As measured, LaPb3 (Pm-3m) has a = 4.941 Å (diffraction). PBEsol predicts that LaPb₃ (space group Pm-3m) has an a-axis length of 4.881 angstrom, a D_calc of 10.86 g cm⁻³ and a mean NN distance of 3.451 angstrom.